Simulation summary

Task: estimate the DFT (r2SCAN) result for Fe6InGaB in P-6 (no spin).
Answer: unit cell dimension a 6.602 Å, lattice constant c 2.684 Å, ρ_calc 8.694 g cm⁻³ and average nearest-neighbor distance 2.232 Å

Task: estimate the r2SCAN+D3(BJ) result for C11H7AuIN in P-1.
Answer: unit cell dimension a 4.653 Å, cell length b 9.684 Å, lattice constant c 12.23 Å, ρ_calc 2.963 g cm⁻³, average nearest-neighbor distance 1.246 Å and shortest bond length from H to its first coordination sphere 1.082 Å
As measured, it has a = 4.74, b = 9.804, c = 12.383 Å (single crystal, 296 K, single-crystal X-ray diffraction, on the paper's own axes).

Q: What does DFT (r2SCAN) give for Ti₅Pd₂NiSi₈ in Pm?
A: The unit cell dimension a is 6.342 Å, the cell length b is 3.695 Å, the lattice constant c is 9.818 Å, the ρ_calc is 5.318 g cm⁻³, the average nearest-neighbor distance is 2.450 Å and the lattice parameter β (conventional cell) is 93.33 deg.

Q: What does r2SCAN+rVV10 give for Ge5H10N2Te2 in C2/c (at 6 GPa)?
A: The unit cell dimension a is 10.99 Å, the cell length b is 9.743 Å, the lattice constant c is 8.864 Å, the ρ_calc is 4.600 g cm⁻³ and the average nearest-neighbor distance is 1.660 Å.

Q: What does DFT (r2SCAN) give for Ge7Se6Te in C2/m (at 6 GPa)?
A: The unit cell dimension a is 16.99 Å, the cell length b is 3.906 Å, the lattice constant c is 9.540 Å, the ρ_calc is 6.279 g cm⁻³, the average nearest-neighbor distance is 2.729 Å and the shortest bond length from Se to its first coordination sphere is 2.711 Å.

Q: What does HSE06+D3 give for decane in P-1 (at 2 GPa)?
A: The unit cell dimension a is 3.843 Å, the cell length b is 4.314 Å, the lattice constant c is 13.07 Å, the ρ_calc is 1.129 g cm⁻³, the average nearest-neighbor distance is 1.092 Å and the shortest bond length from H to its first coordination sphere is 1.089 Å.
Experiment gives C10H22 (P-1) a = 4.174, b = 4.724, c = 13.507 Å (150 K, on the paper's own axes).

Q: What does r2SCAN+D3(BJ) give for Al₆Te₇Se in Pm (at 1 GPa)?
A: The unit cell dimension a is 6.936 Å, the cell length b is 3.938 Å, the lattice constant c is 13.32 Å, the ρ_calc is 5.259 g cm⁻³, the average nearest-neighbor distance is 2.663 Å and the shortest bond length from Al to its first coordination sphere is 2.539 Å.

Q: What does DFT (r2SCAN) give for Ga₂AlN₂P in P3m1 (at 20 GPa)?
A: The unit cell dimension a is 3.220 Å, the lattice constant c is 8.219 Å, the ρ_calc is 5.072 g cm⁻³, the average nearest-neighbor distance is 1.953 Å, the shortest bond length from Ga to its first coordination sphere is 1.896 Å and the distance from Ga to its farthest first-shell neighbor is 1.940 Å.